Computed values

According to AK13, Cs3H2F (Immm) has a calculated smallest direct gap of 5.897 eV.
According to HSEsol, monoclinic cadmium mercury selenide (Cd2HgSe3) (Cc) has a calculated smallest direct gap of 0.868 eV.
At the LDA level, tetragonal AlB4N5 (I-4m2) (at 10 GPa) shows a calculated smallest direct gap of 3.693 eV.
According to LDA, TiSHI (R3m) has a calculated smallest direct gap of 1.238 eV.
At the HSE06 level, orthorhombic aluminum niobium oxide (AlNbO4) (Cmmm) (+2% biaxial strain in the (100) plane, other dimensions held) shows a calculated smallest direct gap of 3.153 eV, an energy relative to the unstrained cell of 14.56 meV/atom and a mean in-plane stress, positive in tension of 11.41 GPa.
According to LDA, monoclinic silver antimonide (Ag3Sb11) (Cm) has a calculated smallest direct gap of 0.502 eV.
According to DD-PBE0, trigonal Al3AsSb2 (P3m1) (at 0.5 GPa) has a calculated smallest direct gap of 0.856 eV.
According to LDA, monoclinic HgSnBaO2Cl2 (Cm) has a calculated smallest direct gap of 2.463 eV.
According to evGW0@r2SCAN, tetragonal InAgGeO4 (I-4) has a calculated smallest direct gap of 2.959 eV.
According to HSE06, orthorhombic hafnium tin oxide (HfSnO4) (Cmmm) has a calculated smallest direct gap of 4.114 eV.
At the CAM-B3LYP level, monoclinic Cd4K2Cs2AsP3 (Cm) (at 2 GPa) shows a calculated smallest direct gap of 3.340 eV.
At the HISS level, La2CuSbS5 (Ima2) shows a calculated smallest direct gap of 3.111 eV. When it is measured, the band gap is 2.06 eV.
At the GW (G0W0@r2SCAN) level, trigonal KGeSb (P3m1) shows a calculated smallest direct gap of 0.717 eV.
According to PBEsol+D3, monoclinic barium calcium aluminum arsenide (Ba2CaAl2As4) (C2/m) has a calculated smallest direct gap of 0.307 eV.
According to HSE06, 2H-SiC (P6_3mc) has a calculated smallest direct gap of 5.118 eV. Experimentally, SiC (cubic, F-43m) has a smallest direct gap of 6.0 eV (300 K).
According to HSE03, monoclinic CdZn3O2S2 (C2) (+1% biaxial strain in the (001) plane) has a calculated smallest direct gap of 1.889 eV, an energy relative to the unstrained cell of 1.186 meV/atom and a mean in-plane stress, positive in tension of 1.140 GPa.